First-principles data

We ran revPBE+D3(BJ) on a sheet of GaSe (two layers, turned 180°, Se over Ga) and found that its E_vac − E_CBM is 3.73 eV.
When a sheet of InScSTe2 (two layers, parallel, S over Te) is calculated with PBE+D3(BJ), the adhesion energy between the two layers is 0.245 J m-2.
We ran r2SCAN+rVV10 on a sheet of WSSe (two layers, parallel, Se over S) (remark: doubtful) and found that its E_vac − E_CBM is 4.74 eV.
When a sheet of InGaTe2 (two layers, turned 180°, Te over a hollow) is calculated with PBE+D4 (remark: doubtful), the ionization energy is 4.79 eV.
We ran PET-MAD-S 1.6 (machine-learned potential) on InGaSbBi (space group R3m, no. 160) (superlattice, 1/1 stacking) and found that its Hill-averaged shear modulus G_H is 21.49 GPa, its Young's modulus (Voigt–Reuss–Hill average) is 54.50 GPa, its elastic stiffness constant C11 is 69.95 GPa, its elastic stiffness constant C12 is 24.68 GPa, its elastic stiffness constant C13 is 21.13 GPa and its elastic stiffness constant C33 is 78.99 GPa.
We ran MACE-MPA-0 (machine-learned potential) on SnNi₂Ag (space group Pmm2, no. 25) and found that its Hill-averaged shear modulus G_H is 32.74 GPa, its Young's modulus (Voigt–Reuss–Hill average) is 89.93 GPa and its maximum zone-centre vibrational frequency of the computational cell is 204.3 cm^-1.
We ran LDA (VWN) on NiFeHf (space group Imma, no. 74) (superlattice, 1/1 stacking) and found that its magnetization M is 0.45 μ_B/atom.
When MoTiSiGe (space group P-6m2, no. 187) (superlattice, 4/4 stacking) is calculated with DFT (PBE), the DOS within ~0.4 eV of E_F is 0.620 states/eV per atom.
We ran DFT (PBEsol) on Ge4S2TeSe (space group Pm) (2 + 2 superlattice) (remark: doubtful: the gap is so narrow that the bands may be inverted) and found that its reciprocal of the direction-averaged inverse hole effective mass is 0.087 m_e.
We ran SCAN on a sheet of GaS (gallium monosulfide) (parallel bilayer, S-on-Ga stacking) and found that its E_vac − E_CBM is 3.79 eV.
When ordered Zr₀.₅Ti₀.₅Se₂ (space group P-3m1, no. 164) (superlattice, 2/2 stacking) is calculated with PBE+D3(BJ), the computed energy gap is 0.00 eV.
We ran DFT (PBEsol) on PdTiHfZrSi₄ (space group Pm, no. 6) (superlattice, 2/2 stacking) and found that its atomic volume is 15.9 Å3/atom.
We ran DFT (PBE) on a sheet of VTeSe (parallel bilayer, Se-on-Te stacking) and found that its magnetization M is 0.30 μ_B/atom.
When a sheet of PbBr2 is calculated with rev-vdW-DF2, the enthalpy of formation is -1.08 eV atom⁻¹.
When Rh₂Pt₃CoFe₂ (space group Pmm2, no. 25) is calculated with rSCAN, the magnetization M is 1.33 μ_B/atom.
We ran DFT (PBE) on AuAg (space group P3m1, no. 156) (superlattice, 2/2 stacking) and found that its atomic volume is 18.1 Å3/atom.
We ran r2SCAN meta-GGA on MgLa2O4 (space group I4/mmm) and found that its atomic volume is 13.5 Å3/atom.
We ran HSE06 hybrid DFT on a sheet of WTe₂ (tungsten(IV) telluride) (180°-twisted bilayer, Te-on-Te stacking) and found that its E_vac − E_CBM is 3.40 eV.
When stannite copper manganese tin sulfide (space group I-42m, no. 121) is calculated with DFT (PBE), the magnetization M is 0.61 μ_B/atom. Experiment gives it a saturation moment per atom of 0.5875 μB (in a saturating field, 1.4 K, vibrating-sample magnetometry).
When ferroelectric lithium metatantalate is calculated with r2SCAN meta-GGA (remark: doubtful), the reciprocal of the direction-averaged inverse hole effective mass is 1.905 m_e.
When a sheet of BiSbSeTe₂ (2L, θ = 180°, Te atop Se) is calculated with PBE+D3(BJ) (remark: doubtful), the E_vac − E_CBM is 4.34 eV.
When ordered GaAs₀.₅P₀.₅ (space group P-4m2, no. 115) (superlattice, 2/2 stacking) is calculated with GFN1-xTB (tight binding), the K_0 is 63 GPa.
We ran GW (G0W0 from PBE) on AlScBi₂O₆ (space group R3m, no. 160) (superlattice, 1/1 stacking) and found that its computed energy gap is 3.38 eV.
We ran r2SCAN meta-GGA on Ta2MoWCN (space group Pm) (1 + 1 superlattice) and found that its computed energy gap is 0.00 eV.
When Pb3CdSe2S2 (space group R3m) (2 + 2 superlattice) is calculated with PET-OMat-S (machine-learned potential), the elastic-constant Debye temperature T_D is 175.8 K.
When SnCsClIBr (space group P4/mmm, no. 123) (superlattice, 1/1 stacking) is calculated with MS2 (remark: doubtful: the gap is so narrow that the bands may be inverted), the reciprocal of the direction-averaged inverse hole effective mass is 0.034 m_e.
We ran PET-OMat-S (machine-learned potential) on IrCo₃ (space group P6₃/mmc, no. 194) and found that its enthalpy of formation is 0.02 eV atom⁻¹.
We ran PBEsol0 on Ge₂N₂O (space group Cmc2₁, no. 36) and found that its computed energy gap is 4.66 eV.
We ran PET-OMat-S (machine-learned potential) on HfTaZr2Nb2N6 (space group P3m1) (1 + 1 superlattice) and found that its enthalpy of formation is -1.38 eV atom⁻¹.
We ran SevenNet-l3i5 (machine-learned potential) on Cd2ZnN2 (space group I4/mmm) and found that its atomic volume is 15.3 Å3/atom.
We ran MACE-MPA-0 (machine-learned potential) on Ca₄AsPO (space group I4mm, no. 107) (superlattice, 1/1 stacking) and found that its Hill-averaged shear modulus G_H is 37.84 GPa, its Young's modulus (Voigt–Reuss–Hill average) is 93.02 GPa, its maximum zone-centre vibrational frequency of the computational cell is 420.7 cm^-1, its Poisson's ratio ν_H in the Hill approximation is 0.229, its polycrystalline longitudinal sound velocity is 6.057 km s⁻¹ and its polycrystalline transverse sound velocity is 3.590 km s⁻¹.
We ran PBE+D2 on NiMnAl₂ (space group P4/mmm, no. 123) (remark: doubtful: it includes the strain energy of another functional's geometry) and found that its enthalpy of formation is -0.46 eV atom⁻¹.